Calculated properties

r2SCAN run on B4C (Cm), (010) surface finished: ionization energy = 5.5 eV
r2SCAN run on Ba4Ga3Si (Pmm2) finished: bulk modulus = 25 GPa
r2SCAN, intrinsic part, bands filled at 300 K run on Zr2SiAs3 (P-4m2) (remark: two meshes differ by 13) finished: spin Hall conductivity in r2SCAN with the spin along its own flow = 4 ħ/e S/cm
r2SCAN, Reuss's bound at 300 K run on SrV2O5 (Pmmn) finished: Reuss bulk modulus at 300 K by r2SCAN = 56.8 GPa
Boltzmann equation in r2SCAN run on In2Ga3As3S3 (P31m), temperature: 300 finished: mean lattice thermal conductivity at 300 K by the Boltzmann equation in r2SCAN = 9.42 W/(m K), lattice thermal conductivity in its worst direction at 300 K by the Boltzmann equation in r2SCAN = 9.28 W/(m K), ratio of the best direction's lattice thermal conductivity to the worst's at 300 K by the Boltzmann equation in r2SCAN = 1.04, mean width of the phonons, as a share of their frequency, at 300 K by the Boltzmann equation in r2SCAN = 1.04 %, share of the lattice thermal conductivity that is tunnelling between modes at 300 K by the Boltzmann equation in r2SCAN = 1.01 %
PBEsol, for the best-conducting or the mean polarisation run on MgTi4O8 (F-43m), wavelength: 633, thickness: 10 finished: photon energy at which transitions between bands give an ε2 of 1 for the best-conducting or the mean polarisation = 0.48 eV
r2SCAN+D4 run on Cu3TaSe3S (R3m) finished: density = 6.11 g/cm³, energy above competing phases = -1 meV/atom
Boltzmann equation in r2SCAN run on rock salt SrO (Fm-3m) finished: share of the lattice thermal conductivity that is tunnelling between modes in r2SCAN at 300 K = 0.83 %, ratio of the best direction's lattice thermal conductivity to the worst's at 300 K by the Boltzmann equation in r2SCAN = 1.00, lattice thermal conductivity in its worst direction at 300 K by the Boltzmann equation in r2SCAN = 13.44 W/(m K), mean width of the phonons, as a share of their frequency, in r2SCAN at 300 K = 2.9 %, mean lattice thermal conductivity at 300 K by the Boltzmann equation in r2SCAN = 13.44 W/(m K); vs experiment: thermal conductivity 12 W/(m K) (300 K)
r2SCAN run on Ca2ZnSi3 (Fmmm) finished: density = 3.08 g/cm³, energy above competing phases = -1 meV/atom, cohesive energy = 3.77 eV/atom, states at Fermi level = 0.34 per eV per atom
r2SCAN run on Gd3InO6 (Ia-3) finished: shear modulus = 54 GPa, Young's modulus = 144 GPa
r2SCAN run on Ti5Ni3 (Cmcm) finished: volume = 15 Å³/atom
r2SCAN+rVV10 run on Ag2HgSiSe2S2 (C2) finished: shear modulus = 12 GPa, Young's modulus = 34 GPa
r2SCAN+rVV10 run on Nd4SbTe3 (Cmmm) finished: formation energy = -1.7 eV/atom
PBEsol run on LuCo3Be2(21-31) surface (P6/mmm) finished: surface energy = 2.6 J/m2
r2SCAN+rVV10 run on Mo2SeS3 (P3m1) finished: shear modulus = 39 GPa, Young's modulus = 94 GPa
r2SCAN run on LiTi2S4 (C2/m) finished: shear modulus = 35 GPa, Young's modulus = 86 GPa